First-principles data

crystal  symmetry  system  method  remark  isotropic aggregate VP [km/s]  polycrystalline shear wave velocity [km/s]  elastic-constant Debye temperature TD [K]  expt.
NaCu2  Fd-3m, no. 227  -  MACE-MPA-0 (machine-learned potential)  -  4.231  2.303  302.9  -
rock-salt LaN  Fm-3m  -  DFT-LDA  -  5.805  3.278  414.2  Debye temperature 300 K (calorimetric)
TiCoMoAl  F-43m, no. 216  -  PET-OMat-S (machine-learned potential)  -  5.505  2.307  319.8  -
MgLu2Al  Fm-3m, no. 225  -  MACE-MPA-0 (machine-learned potential)  -  3.835  2.223  256.1  -
rocksalt indium(III) nitride  Fm-3m, no. 225  lattice fixed to that of ZrN  PET-MAD-S 1.6 (machine-learned potential)  -  6.545  3.678  529.8  unstrained InN (P63mc): Debye temperature 660 K (298 K)
SnPb3Te4  Pm-3m, no. 221  -  MACE-MPA-0 (machine-learned potential)  -  2.969  1.659  168.5  -
Fe3Sb  Pm-3m, no. 221  -  PET-OMat-S (machine-learned potential)  -  4.321  2.427  336.4  -
Li6NiCl8  Fm-3m  -  MACE-MPA-0 (machine-learned potential)  -  4.902  2.764  348.2  -
rocksalt germanium monoselenide  -  -  DFT-LDA  -  4.839  2.955  352.2  -
delta-zirconium(II) hydride  -  -  MACE-MPA-0 (machine-learned potential)  doubtful: the cell is unstable against strain in DFT  6.170  2.711  433.2  -
Cs2MoTlF6  Fm-3m, no. 225  -  MACE-MPA-0 (machine-learned potential)  -  2.711  1.286  152.1  -
Cu (copper)  -  -  PET-OMat-S (machine-learned potential)  -  4.847  2.337  343.7  longitudinal speed of sound 4760 m/s (298 K, annealed), transverse speed of sound 2.27 km/s (298 K), Debye temperature 320 K (fcc, 298 K, calorimetric)
L12 YTl3  -  -  PET-OMat-S (machine-learned potential)  -  2.498  1.245  138.1  -
BaSrTiNbO6  F-43m, no. 216  -  SevenNet-0 (machine-learned potential)  -  6.791  3.737  522.5  -
W3Ni  Pm-3m, no. 221  -  PET-OMat-S (machine-learned potential)  -  4.638  1.923  263.4  -
β-germanium monotelluride  -  -  DFT-LDA  -  4.310  2.671  300.1  GeTe (R3m): transverse speed of sound 1.8 km/s (polycrystal, resonant ultrasound spectroscopy); GeTe (rhombohedral, R3m): longitudinal speed of sound 3.384 km/s (ceramic, 300 K, ultrasonic flaw detector); GeTe (trigonal, distorted NaCl, R3m): Debye temperature 205 K (calorimetric, three-dimensional Debye fit, 50 K to room temperature)
Pd3Sn  Pm-3m, no. 221  lattice fixed to that of Ti3Sn  GGA-PBEsol  -  3.838  1.973  254.1  -
B2 NiTi  -  -  PET-OMat-S (machine-learned potential)  -  5.505  2.236  316.0  NiTi (P21/m): Debye temperature 356.5 K (polycrystal, calorimetric, relaxation calorimetry)
SnS (tin(II) sulfide)  Fm-3m, no. 225  lattice fixed to that of PbS  PET-MAD-S 1.6 (machine-learned potential)  -  3.978  2.332  257.3  unstrained SnS (Pnma): longitudinal speed of sound 3715 m/s (ultrasonic pulse echo), transverse speed of sound 1701 m/s (ultrasonic pulse echo), Debye temperature 198 K (from elastic constants, ultrasonic pulse echo)
Ag (elemental silver)  -  -  GFN1-xTB (tight binding)  -  3.876  1.526  193.2  longitudinal speed of sound 3.704 km/s (293 K), transverse speed of sound 1590 m/s (from measured elastic properties), Debye temperature 210 K (calorimetric, specific heat)
ω-titanium  -  -  GGA-PBEsol  -  6.512  3.628  472.7  Ti (P63/mmc): longitudinal speed of sound 6.1 km/s (isotropic), transverse speed of sound 3125 m/s, or 3.125 km/s (298 K); Ti (hcp, P63/mmc): Debye temperature 420 K (determined near 4 K)
Mg4MnN4  P-43m, no. 215  -  PET-OMat-S (machine-learned potential)  -  7.604  3.951  567.1  -
Ca3CTe  Pm-3m, no. 221  -  TPSS  doubtful  5.245  3.300  367.6  -
cubic perovskite SrNbO3  Pm-3m  -  GGA-PBEsol  -  7.264  3.906  552.5  -